Task: estimate the DFT (r2SCAN) result for yttrium oxide (Y2O3) [R-3c, No. 167].
Answer: G 67 GPa and modulus of elasticity in tension 174 GPa
Experimentally, Y2O3 (Ia-3) has a shear modulus of 66.3 GPa (single crystal, 295 K, Brillouin spectroscopy). Experimentally, Y2O3 (bixbyite, Ia-3) has a Young's modulus of 175 GPa.

Q: What does DFT (r2SCAN) give for Co1 S1 Se1 [P2_13, No. 198]?
A: The G is 61 GPa and the modulus of elasticity in tension is 153 GPa.

Task: estimate the r2SCAN+U result for Cr2 Li4 O10 Si3 [C2/c, No. 15].
Answer: G 51 GPa and modulus of elasticity in tension 126 GPa

Task: estimate the r2SCAN+U result for Nb2 O53 Ti24 [C2, No. 5].
Answer: G 59 GPa and modulus of elasticity in tension 160 GPa

Q: What does DFT (r2SCAN) give for Ge2 Mg2 Sr1 [I4/mmm, No. 139]?
A: The G is 38 GPa and the modulus of elasticity in tension is 91 GPa.

Task: estimate the DFT (r2SCAN) result for Pt3Ga2Si4 [C2/m].
Answer: G 35 GPa and modulus of elasticity in tension 98 GPa

Q: What does DFT (r2SCAN) give for Ir2Si [R-3m]?
A: The G is 70 GPa and the modulus of elasticity in tension is 192 GPa.

Task: estimate the r2SCAN+U result for Al2 Mn1 Ni1 O6 [R3, No. 146].
Answer: G 138 GPa and modulus of elasticity in tension 346 GPa

Q: What does r2SCAN+rVV10 give for Nb2 O8 Rb1 Ta1 [P2/c, No. 13]?
A: The G is 35 GPa and the modulus of elasticity in tension is 91 GPa.

Task: estimate the r2SCAN+rVV10 result for luzonite Ga3AlAs4.
Answer: G 47 GPa and modulus of elasticity in tension 116 GPa

Q: What does DFT (r2SCAN) give for indium(I) chloride (InCl) [Cmcm, No. 63]?
A: The G is 7 GPa and the modulus of elasticity in tension is 19 GPa.

Q: What does DFT (r2SCAN) give for Bi7 I1 La7 O32 Pm1 [P1, No. 1]?
A: The G is 39 GPa and the modulus of elasticity in tension is 105 GPa.

Task: estimate the DFT (r2SCAN) result for Co1 O1 Pt2 [C2/m, No. 12].
Answer: G 61 GPa and modulus of elasticity in tension 166 GPa

Q: What does r2SCAN+rVV10 give for Ba1 Li1 Sb1 [P6_3/mmc, No. 194]?
A: The G is 26 GPa and the modulus of elasticity in tension is 62 GPa.

Task: estimate the DFT (r2SCAN) result for Ga2 Ge1 Hf1 Ti1 Zn3 [Pmmm, No. 47].
Answer: G 69 GPa and modulus of elasticity in tension 173 GPa

Task: estimate the DFT (PBEsol) result for Ir1 Pt3 Si2 [P-4m2, No. 115].
Answer: G 93 GPa and modulus of elasticity in tension 247 GPa